Simulation summary

Crystal; Space group; Case; Functional; Remark; Result; measured
HfSi₄C₅; I4̄, #82; neutral Cᵢ center, 40-atom supercell, referenced to the pure elements; revTPSS; doubtful: it includes the strain energy of another functional's geometry; E_f 4.10 eV; -
HfTiO4; C2/m; (100) surface, 10.1 Å film; WC; -; computed bandgap energy 2.25 eV; HfTiO4 (orthorhombic, Pbcn): optical gap = 3.42 eV (film, as deposited, indirect allowed transition, XPS Hf:Ti 0.48:0.52, optical absorption)
ferroelectric LiNbO₃; -; -; CHGNet 0.3.0 (machine-learned potential); -; cell volume per atom 11.2 Å³ per atom; volume = 10.62 Å³/atom (293 K, diffraction)
Ti₂CN(112̄0) slab; R3̄m, #166; 4.5 Å thick film; PET-OMAD-S (machine-learned potential); -; surface energy per unit area 3.69 J/m2; -
α-Fe(110) slab; -; 5.9 Å thick film; LDA; -; WF 5.00 eV; work function = 5 eV (single crystal, (110) face)
Li₂PdO₂(010) slab; Immm, #71; 5.7 Å thick film; PBE; -; VBM depth below vacuum 4.20 eV; -
TiSi2-type TiGe₂(100) slab; -; 3.7 Å thick film; r²SCAN+D3(BJ)-ATM; -; surface energy per unit area 1.65 J/m2; -
TiSiN₂O; Cc, #9; -; PBE; -; cell volume per atom 14.4 Å³ per atom; -
HfMoSi; Pnma; (001) surface, 4.1 Å film; SevenNet-0 (machine-learned potential); -; surface energy per unit area 2.33 J/m2; -
V2CN; P4/mmm; -; r²SCAN; -; computed bandgap energy 0.00 eV; -
Mo₄S₅Se₃; Pm, #6; neutral Se_S center (site 4 of 5), 24-atom supercell, referenced to the pure elements; LDA; doubtful: it includes the strain energy of another functional's geometry; E_f 0.71 eV; -
Hf₂V₂CN₃; C2/m, #12; -; PET-MAD-S 1.6 (machine-learned potential); without LO-TO splitting; top zone-centre optical mode 713 cm^-1; -
Li₂Sb₂SeS₃; Pm, #6; -; PBE; -; "mean shortest distance from S to any other atom 2.449 Å; mean shortest distance from Se to any other atom 2.706 Å"; -
zinc-blende InSb; F-43m; Si substituting for In, 1 in 16; PBEsol; doubtful; substitution energy 0.93 eV; -
CaPd₅; P6/mmm, #191; -; PBE; -; mean density of states in a window of roughly ±0.4 eV centred on E_F 0.860 states/eV per atom; -
Pt2Mo-type VNi2; Immm; (010) surface, 8.8 Å film; PBEsol; -; WF 4.62 eV; -
Li₂HfF₆(101̄0) slab; P3̄1m, #162; 17.2 Å thick film; HSE06@PBE; -; computed smallest direct gap 9.756 eV; -
YLuTa₂O₈; P2, #3; -; vdW-DF2; doubtful: it includes the strain energy of another functional's geometry; formation energy -3.62 eV per atom; -
Ca₃CdO₄(110) slab; P4/mmm, #123; 7.1 Å thick film; PBE; -; VBM depth below vacuum 3.78 eV; -
CoNiSi4; R-3m; (11-20) surface, 3.8 Å film; vdW-DF-C09; -; mean density of states in a window of roughly ±0.2 eV centred on E_F 0.484 states/eV per atom; -
Sb₂SeTe₂; R3m, #160; 2D form, 2 monolayers; GLLB-SC; -; computed smallest direct gap 0.681 eV; bulk Sb2SeTe2 (alloy, R-3m): band gap = 0.24 eV (300 K, infrared transmission)
NbGeSb; P4/nmm; (100) surface, 3.7 Å film; PBEsol; -; computed bandgap energy 0.00 eV; -
TiWAl; Fmm2; (001) surface, 20.9 Å film; WC; -; mean density of states in a window of roughly ±0.2 eV centred on E_F 0.997 states/eV per atom; -
α-quartz GeO2; P3121; (0001) surface, 9.4 Å film; r²SCAN; -; computed bandgap energy 3.55 eV; bulk GeO2 (hexagonal, quartz type, P3121): band gap = 6.6 eV
tetragonal WO₃(100) slab; P4/ncc, #130; 13.2 Å thick film; r²SCAN; -; VBM depth below vacuum 8.99 eV; -
MnSn2; I4/mcm; (101) surface, 4.1 Å film; PBE; -; "mean density of states in a window of roughly ±0.2 eV centred on E_F 0.701 states/eV per atom; spin polarisation near the Fermi level -26.69 %; maximum local spin moment 3.441 μ_B"; -
TiMo3C2N2; P3m1; -; LDA; doubtful: it includes the strain energy of another functional's geometry; formation energy -0.66 eV per atom; -
Ga₅As₃Sb₂; Cm, #8; neutral Va_As center (site 2 of 3), 30-atom supercell, referenced to the pure elements; r²SCAN; doubtful; E_f 3.39 eV; -
L12 AuAg3; Pm-3m; (111) surface, 7.2 Å film; WC; doubtful: it includes the strain energy of another functional's geometry; surface energy per unit area 1.05 J/m2; -
B1 BaO(001) slab; -; 11.0 Å thick film; WC; -; E_vac − E_CBM 0.31 eV; BaO (Fm-3m): electron affinity = 1 eV (single crystal, approximate value, optical)
Hf; -; (112̄0) surface slab, about 10 Å thick, with zirconium in place of the outermost hafnium; PBEsol; doubtful; mean density of states in a window of roughly ±0.2 eV centred on E_F 0.867 states/eV per atom; -
NbSSe; P6̄m2, #187; neutral Va_Nb center (next to 6 Se), 24-atom supercell, referenced to the pure elements; MS2; doubtful: it includes the strain energy of another functional's geometry; E_f 4.33 eV; -